Calculations on Ce2ZnZrO6 (Fm-3m) with HSE06 yield a largest on-site spin moment of 0.984 μB. With PBEsol, we obtain for Sr2HfMnO6 (P4/mmm) (+4.5% uniaxial strain along [100], other dimensions held) (remark: not the ground state) a largest on-site spin moment of 2.759 μB, an energy difference ΔE with respect to the unstrained lattice of 22.45 meV atom⁻¹ and a uniaxial stress (tension positive) of 12.10 GPa. Calculations on VNbAs2Cl2 (P2/m) (+2% biaxial strain in the (010) plane) with PBEsol yield a largest on-site spin moment of 1.450 μB, an energy difference ΔE with respect to the unstrained lattice of 4.894 meV atom⁻¹ and an average in-plane stress (tensile positive) of 1.962 GPa. With PBE+U, we obtain for Na4Ag2Mn3O6 (C2/c) a largest on-site spin moment of 4.510 μB. With PBE+U, we obtain for Ca2NiAl3O8 (P21) a largest on-site spin moment of 2.110 μB. With r²SCAN, we obtain for wolframite nickel tungsten oxide (spins ferromagnetic) a largest on-site spin moment of 1.665 μB. As measured, NiWO4 (P2/c) has an ordered moment of 2.25 μB (for Ni, by neutron diffraction, on a single crystal). Calculations on manganese selenophosphate (MnPSe3) (R-3) (at 8 GPa) with LDA yield a largest on-site spin moment of 3.713 μB. Measurements on MnPSe3 (R-3) at ambient pressure find an ordered moment of 4.74 μB (for Mn, 4.2 K, neutron powder diffraction). Calculations on Ni2Fe2N (P4/mmm) with HSE06 yield a largest on-site spin moment of 2.825 μB. Calculations on Co2VMoO8 (C2/m) with r²SCAN yield a largest on-site spin moment of 2.740 μB. With HSE06, we obtain for NbVO4 (Cmmm) a largest on-site spin moment of 1.847 μB. Calculations on double perovskite La2CrFeO6 (R-3) (+3% uniaxial strain along [1-100]) with HSE06 yield a largest on-site spin moment of 4.169 μB. With PBEsol+U, we obtain for ScBi2FeO6 (R3) (-1.2% uniaxial strain along [0001]) a largest on-site spin moment of 4.180 μB. Calculations on cubic manganese hexafluorozirconate with HSE06 yield a largest on-site spin moment of 4.312 μB. With PBE, we obtain for Na5Ni9As7 (P-6) a largest on-site spin moment of 0.000 μB. With PBE0, we obtain for CsRbMnCl4 (I4mm) (spins alternating (101) planes) a largest on-site spin moment of 4.578 μB. With PBE+U, we obtain for Li2FeS2O8 (P2_1/c) a largest on-site spin moment of 3.770 μB. Measurements on it find an ordered moment of 3.23 μB (for Fe, 1.85 K, neutron powder diffraction).